Cu2LaP2 (space group No. 139), (101) slab, 11.0 Å film; r²SCAN; calculated energy gap: 0.00 eV
Zn2Ni2Ge (space group No. 164); HSE06; calculated energy gap: 0.00 eV
CrFrSe2 (space group No. 166); HISS; calculated energy gap: 1.71 eV
Mg2Cd3SeTe4 (space group R3m), (11-20) surface, 6.8 Å film; HSE12; calculated energy gap: 2.78 eV
PdAu4Al (space group Amm2), (010) surface, 4.0 Å film; HSE06; calculated energy gap: 0.00 eV
GaCoSc2, (110)-oriented film, about 9 Å thick; HSEsol (remark: not the ground state); calculated energy gap: 0.00 eV
SnZrHf2S8 (space group No. 6); vdW-DF-C09; calculated energy gap: 0.44 eV
BiSrF5 (space group No. 15), (110) slab, 8.4 Å film; WC; calculated energy gap: 5.03 eV
SnBa2Te3 (space group No. 164); HSE06; calculated energy gap: 1.91 eV
PdFeTe4 (space group No. 10); TM; calculated energy gap: 0.00 eV
In4AuPd (space group No. 123), (101) slab, 3.7 Å film; HSE06; calculated energy gap: 0.00 eV
HfSbTe4 (space group No. 12), freestanding sheet, 1 layer; HSE06+D3(BJ); calculated energy gap: 0.00 eV
Zn2RuTi3 (space group No. 123); HSE06; calculated energy gap: 0.00 eV
Mg3MoN4 (space group C2/m), (100) surface, 9.0 Å film; HSE06; calculated energy gap: 3.46 eV
Ta2NiS4 (space group P-3m1); rVV10; calculated energy gap: 0.00 eV
CdMgSSe (space group No. 8), (010) slab, 4.2 Å film; r²SCAN; calculated energy gap: 3.17 eV
Ga2HgPo4 (space group No. 121), (101) slab, 16.5 Å film; HSE06; calculated energy gap: 0.83 eV
VScSb (space group No. 62); HSE06; calculated energy gap: 0.00 eV
HfNb2Mo8 (space group C2/m), (001) surface, 6.9 Å film; PBEsol; calculated energy gap: 0.00 eV
Zn3AuCa, (100)-oriented film, about 8 Å thick; vdW-DF2; calculated energy gap: 0.00 eV
Y3Pd3Ag2 (space group P63/mcm), (10-11) surface, 11.0 Å film; HSE06; calculated energy gap: 0.00 eV
ordered PbSe0.8Te0.2 (space group No. 139); r²SCAN; calculated energy gap: 0.56 eV
Mo2Se3S (space group P-1); HISS (remark: doubtful); calculated energy gap: 0.25 eV
wurtzite aluminum monophosphide, (11-20) slab, 7.7 Å film; HSE06@PBE; calculated energy gap: 2.73 eV [experiment: bulk AlP (F-43m): band gap = 2.45 eV (300 K, indirect absorption edge)]